First-principles data

As₃ScSe₆ (R3m, rhombohedral), using the ScSb₃Se₆ cell parameters
functional: GW (G₀W₀@PBEsol)
theoretical direct gap E_g,dir: 0.976 eV

Be₂SSe (P4̄m2, tetragonal), +1% (100) biaxial strain
functional: DFT (PBEsol)
theoretical direct gap E_g,dir: 2.532 eV

KMg4Sb3 (R-3m), +1% biaxial strain in the (0001) plane
functional: DFT (r2SCAN)
theoretical direct gap E_g,dir: 1.130 eV

Al₂INaS₃ (Cm, monoclinic), -2.25% (001) biaxial strain
functional: hybrid DFT (HSE06)
theoretical direct gap E_g,dir: 3.542 eV

Ga2AlN3 (I-4m2), at 5 GPa
functional: mBJ
theoretical direct gap E_g,dir: 3.689 eV
observed: Ga2AlN3 (alloy, P63mc): band gap = 4.09 eV (film, photoluminescence peak)

AgAlS₂ (R3̄m, rhombohedral)
functional: DD-RSH-CAM
theoretical direct gap E_g,dir: 3.450 eV
observed: AgAlS2 (I-42d): band gap = 3.13 eV (single crystal, room-temperature gap)

AlAsInSb (P222₁, orthorhombic)
functional: MN15-L
theoretical direct gap E_g,dir: 0.709 eV

MgAl2ZrO6 (P-3m1)
functional: DFT (r2SCAN)
theoretical direct gap E_g,dir: 2.142 eV

C₃Lu₂N₆ (R32, rhombohedral), +2.25% (101̄0) biaxial strain
functional: hybrid DFT (HSE06)
theoretical direct gap E_g,dir: 4.882 eV

Bi₂Cs₂O₅ (P1, triclinic), uniaxial [100] strain of -1.5%
functional: evGW0@r2SCAN
theoretical direct gap E_g,dir: 3.292 eV

BaFS₂Y (P4/mmm, tetragonal)
functional: PBEsol0
theoretical direct gap E_g,dir: 3.858 eV

beta-N₄Si₃ (P6₃/m, hexagonal), uniaxial [0001] strain of +2%
functional: SG4
theoretical direct gap E_g,dir: 4.086 eV
observed: unstrained N4Si3 (Fd-3m): band gap = 4.85 eV (powder, soft X-ray emission and absorption)

AuLiO₂Te₂Y₂ (P4̄m2, tetragonal), uniaxial [100] strain of +0.8%
functional: HISS
theoretical direct gap E_g,dir: 2.385 eV
strain-induced change in total energy: 0.489 meV/atom
stress along the uniaxial loading direction (positive for tension): 0.990 GPa

Ba₃Sb₂ (P3̄m1, trigonal)
functional: DD-RSH-CAM
theoretical direct gap E_g,dir: 1.201 eV

BaS₃ (P4̄2₁m, tetragonal), +0.5% (001) biaxial strain
functional: hybrid DFT (HSE06)
theoretical direct gap E_g,dir: 2.518 eV
strain-induced change in total energy: 0.247 meV/atom
average in-plane normal stress (+ tensile, − compressive): 0.399 GPa
observed: BaS3 (P-421m): optical gap = 2.6 eV (give or take 0.1, at room temperature, from a Tauc plot of transmittance, on a polycrystalline film)

Ag₂GeHgSSe₂Te (P1, triclinic)
functional: HISS
theoretical direct gap E_g,dir: 0.966 eV

AgLiMgTe₂ (I4̄m2, tetragonal)
functional: hybrid DFT (HSE06)
theoretical direct gap E_g,dir: 1.762 eV
hole conductivity effective mass (directional harmonic mean): 0.488 mₑ

SnGeSi6 (Pmm2), +1.5% shear strain between [010] and [001]
functional: PBE0
theoretical direct gap E_g,dir: 1.529 eV

Al₆AsP₃Sb₂ (P3m1, trigonal), uniaxial [0001] strain of -0.5%
functional: hybrid DFT (HSE06)
theoretical direct gap E_g,dir: 0.769 eV

AlAs₂In₅P₄ (P3m1, trigonal)
functional: DFT (r2SCAN)
theoretical direct gap E_g,dir: 0.915 eV

PtSSe (Pmn21)
functional: rVV10
theoretical direct gap E_g,dir: 0.554 eV

AlInN₄Sc₂ (Cm, monoclinic)
functional: r2SCAN+rVV10
theoretical direct gap E_g,dir: 1.925 eV

cubic O₃W, +2.4% (111) biaxial strain
functional: DD-PBE0
theoretical direct gap E_g,dir: 2.362 eV
observed: unstrained O3W (P21/c): smallest direct gap = 3.5 eV (direct optical gap, photoelectrochemical)

K2NiF4-type O₄Sr₂Ti
functional: DFT (LDA)
theoretical direct gap E_g,dir: 2.080 eV